First-principles data

Experimentally, bulk Si (Fd-3m) has a band gap of 1.1 eV (bulk). With HSE06, we obtain for the (001) surface of diamond cubic Si (Fd-3m) (9.5 Å film, hydrogen-capped) a calculated band gap of 2.0 eV.
With PBE+D3, we obtain for the (111) surface of delta′-LiAl3 (Pm-3m) (20.9 Å film) a calculated band gap of 0.0 eV.
Calculations on ordered Mg0.5Cd0.5Se (P3m1) with PBE+D3(BJ) yield a calculated band gap of 1.3 eV.
In experiments on ZnTe (P63mc), the optical gap is 3.13 eV (nanostructure, 1.5 nm, (11-20) face, UV-Vis absorption). With HSE06@PBE, we obtain for hexagonal zinc telluride (11-20) (P63mc) (8.7 Å film) a calculated band gap of 2.8 eV.
When bulk SnS2 (P-3m1) is measured, the band gap is 2.17 eV. With HSE06@PBE, we obtain for the (001) surface of SnS2 (Fd-3m) (10.5 Å film) a calculated band gap of 1.7 eV.
With PBEsol, we obtain for TlCsClI (110) (P4mm) (13.7 Å film) a calculated band gap of 2.9 eV.
When bulk In (I4/mmm) is measured, the band gap is 0 eV (a metal, no gap). With PBEsol+D3(BJ)+SOC, we obtain for body-centered tetragonal indium (101) (12.9 Å film) a calculated band gap of 0.0 eV.
Experiment gives TiS3 (P21/m) a band gap of 1.0 eV. Calculations on titanium trisulfide (P21/m) with LDA (remark: doubtful: the gap is so narrow that the bands may be crossed or inverted) yield a calculated band gap of 0.1 eV.
In the lab, In0.5Ga0.5As (alloy, F-43m) shows a band gap of 0.72 eV (polycrystal, 300 K, direct, n = 5e16 to 2.5e18 cm-3, photoconductivity). With PBE, we obtain for ordered In0.5Ga0.5As (010) (Cm) (8.3 Å film) a calculated band gap of 1.1 eV.
Calculations on GaAlFeMnF10 (Cm) with HSE06 yield a calculated band gap of 3.8 eV.
In experiments on Hf0.5Ti0.5O2 (orthorhombic, Pbcn), the optical gap is 3.42 eV (nanostructure, nanocrystalline sputtered film, allowed indirect transition, optical transmission). Calculations on ordered Hf0.5Ti0.5O2 (P-421m) with HSE06 yield a calculated band gap of 3.8 eV.
As measured, Al2S3 (P61) has a band gap of 4.1 eV. With r2SCAN, we obtain for Al2S3 (R-3c) a calculated band gap of 2.9 eV.
In experiments on Si0.5Ge0.5 (alloy, amorphous), the optical gap is 1.45 eV (film, hydrogenated a-Si,Ge:H, about 50 at.% Ge, glow discharge, Tauc plot). With PBE, we obtain for ordered Si0.5Ge0.5 (0001) (R-3m) (19.4 Å film, hydrogen-capped) a calculated band gap of 0.8 eV.
Calculations on tetragonal silicon disulfide (110) (I-42d) (6.0 Å film) with PBE yield a calculated band gap of 2.3 eV.
In experiments on CuGaTe2 (chalcopyrite, I-42d), the band gap is 1.24 eV. With RPBE, we obtain for copper gallium telluride (R-3m) a calculated band gap of 0.0 eV.
Measurements on bulk SiO2 (amorphous, fused silica) find a band gap of 9.0 eV (298 K). Calculations on the (001) surface of low cristobalite (silica) (5.3 Å film) with HSE06@PBE yield a calculated band gap of 5.2 eV.
With GW (G0W0@PBE), we obtain for CdZnSiGeO6 (R3) a calculated band gap of 3.9 eV.
When bulk HfS2 (P-3m1) is measured, the band gap is 1.9 eV. Calculations on an ultrathin sheet of hafnium disulfide (P63/mmc) (1 layer) with PBE+D3(BJ) yield a calculated band gap of 1.1 eV.
With WC, we obtain for Pd2SiGe (Pmc21) a calculated band gap of 0.0 eV.
In experiments on bulk GeBiSbTe4 (trigonal, R-3m), the band gap is 0.2 eV. Calculations on an ultrathin sheet of GeBiSbTe4 (P21/m) (2 layers) with HSE06@PBE yield a calculated band gap of 0.8 eV.
Calculations on the (111) surface of L12 ZrIr3 (Pm-3m) (9.2 Å film) with LDA yield a calculated band gap of 0.0 eV.
Calculations on a film, in (001) orientation, of AgBaO2 (about 9 Å thick (on the ordered crystal's own axes), with Rb for the outermost Ba) with HSEsol yield a calculated band gap of 0.0 eV.
As measured, LaAlO3 (R-3c) has a band gap of 5.6 eV (single crystal, optical measurement). With LDA, we obtain for cubic lanthanum aluminate a calculated band gap of 3.4 eV.
Measurements on NbS2 (2H, P63/mmc) find a band gap of 0 eV (a metal, no gap). Calculations on 1T-niobium disulfide (P-3m1) with optB88-vdW yield a calculated band gap of 0.0 eV.